Simulation summary

| compound | space group | case | method | remark | result | lab value |
|---|---|---|---|---|---|---|
| Hf₃Nb₅C₂N₆ | No. 38 | ε_biax = -1% in the (001) plane | PET-OMAD-S (machine-learned potential) | - | volume 11 Å3/atom | - |
| Pb₂ZrTiO₆ (PZT 50/50) | No. 99 | - | PW91 | - | calculated direct gap Eg,dir 2.894 eV | - |
| HfZrTi₂O₈ | No. 12 | - | CHGNet 0.3.0 (machine-learned potential) | - | volume 12 Å3/atom | - |
| InAlS3 | R3c | -2% biaxial strain in the (0001) plane | DFT (LDA) | - | calculated band gap 1.5 eV | - |
| Hf₂Ni₁₂P₇ | No. 174 | - | DFT-PBE | - | formation energy from the elements -0.7 eV/atom | - |
| sulvanite copper niobium sulfide | - | - | DFT (LDA) | - | VRH Poisson's ratio 0.252; polycrystalline longitudinal sound velocity 4.541 km/s; transverse sound velocity vt of the polycrystalline aggregate 2.617 km/s; Debye temperature from elastic constants 323.2 K | - |
| BaSnN2C2S2Cl2 | Pm | -0.8% biaxial strain in the (001) plane | DFT-PBEsol | - | E(ε) − E(0) 0.388 meV atom⁻¹; average in-plane normal stress (+ tensile, − compressive) -0.301 GPa | - |
| GaP (gallium phosphide) | - | [110] axis strained uniaxially by -1% | DFT (r2SCAN) | - | electron effective mass 0.31 mₑ | unstrained GaP (zincblende, F-43m): electron mass 0.35 m_e (X minimum) |
| ZrHfO4 | Cmmm | - | DFT-PBEsol | - | volume 13 Å3/atom | - |
| ordered Hf₀.₅Ti₀.₅N | No. 123 | ε_biax = +3% in the (001) plane | DFT-PBEsol | - | out-of-plane strain normal to (001) -1.161 % | - |
| YSc₇N₈ | No. 10 | - | PET-OMat-S (machine-learned potential) | - | formation energy from the elements -1.9 eV/atom | - |
| TaS₂ (tantalum disulfide) | - | nanosheet, isotropic in-plane strain of +3% | DFT-PBEsol | - | lowest q = 0 optical phonon frequency ν_opt (minus sign if imaginary) 205.2 cm-1 | - |
| EuCo2Ga3 | Cmcm | - | PBE+U | - | unit-cell parameter a 10.06 Å; length of lattice vector b 7.715 Å; lattice constant c 5.283 Å | a = 10.126, b = 7.691, c = 5.191 Å (diffraction, on the paper's own axes) |
| RhCo | No. 187 | ε_biax = +2% in the (0001) plane | DFT-PBEsol | without LO-TO splitting | highest optical phonon frequency at Γ 278 cm-1 | - |
| Cs₂HgF₄ | No. 139 | ε_biax = +1.5% in the (001) plane | DFT (LDA) | - | volume 21 Å3/atom | - |
| CdZn₂O₃ | No. 156 | +2% (0001) biaxial strain, out-of-plane dimension fixed | MACE-MPA-0 (machine-learned potential) | - | E(ε) − E(0) 7.831 meV atom⁻¹; average in-plane normal stress (+ tensile, − compressive) 4.380 GPa | - |
| cubic Ag2O | Pn-3m | at 2 GPa | r2SCAN+D3(BJ) | - | volume 17 Å3/atom | Ag2O (Pn-3m) at ambient pressure: volume 17.98 Å³/atom (diffraction) |
| HfPtS₄ | No. 10 | [100] axis strained uniaxially by +3% | PBE+D3(BJ) | - | volume 20 Å3/atom | - |
| ZrGeO₄ (zirconium germanate) | No. 65 | [100] axis strained uniaxially by +1% | DFT-PBEsol | without LO-TO splitting | highest optical phonon frequency at Γ 774 cm-1 | unstrained ZrGeO4 (I41/a): highest zone-centre phonon 802 cm⁻¹ (powder, Raman spectroscopy) |
| BaSrRu₂O₆ | No. 38 | - | SevenNet-l3i5 (machine-learned potential) | - | K0 138 GPa | - |
| Na₂TaNbO₆ | No. 123 | - | DFT-PBE | doubtful: it includes the strain energy of another functional's geometry | formation energy from the elements -2.5 eV/atom | - |
| Hf2ZrNbO8 | P-4m2 | - | PET-OMAD-S (machine-learned potential) | - | volume 11 Å3/atom | - |
| Sn₂W₂Se₅Te₃ | No. 156 | - | rev-vdW-DF2 | - | ρ 7.661 g/cc; avg. NN distance rNN 2.728 Å; unit-cell parameter a 3.565 Å; lattice constant c 27.24 Å; ⟨dNN⟩ (Sn site, 6-fold coordination) 2.859 Å | - |
| Ta₆AsP₅ | No. 189 | [0001] axis strained uniaxially by +1% | DFT-PBEsol | - | mean transverse normal strain -0.393 % | - |
| TiVGe₄ | No. 22 | - | PET-OMat-S (machine-learned potential) | - | K0 122 GPa | - |
| TiO2-II | Pbcn | -1% uniaxial strain along [010] | SevenNet-0 (machine-learned potential) | - | E(ε) − E(0) 0.539 meV atom⁻¹; uniaxial stress (+ tensile, − compressive) -1.652 GPa | - |
| Cd4Pb2SeS5 | P3m1 | - | HSE06@PBE | - | calculated direct gap Eg,dir 1.968 eV | - |
| CoAgCu | No. 156 | ε_biax = -1.5% in the (0001) plane | DFT-PBEsol | doubtful | out-of-plane strain normal to (0001) 1.135 % | - |
| SnBi4Te7 | P-3m1 | - | rev-vdW-DF2 | - | volume 34 Å3/atom | - |
| 1T-hafnium ditelluride | - | - | r2SCAN+D3(BJ) | - | volume 31 Å3/atom | - |
| Zr₄CrC₂N₃ | No. 139 | cell parameters taken from Zr₄TiC₂N₃ | DFT (r2SCAN) | - | calculated band gap 0.0 eV | - |
| ordered AlP₀.₅As₀.₅ | No. 31 | - | GFN1-xTB (tight binding) | - | lowest q = 0 optical phonon frequency ν_opt (minus sign if imaginary) 63.46 cm-1 | - |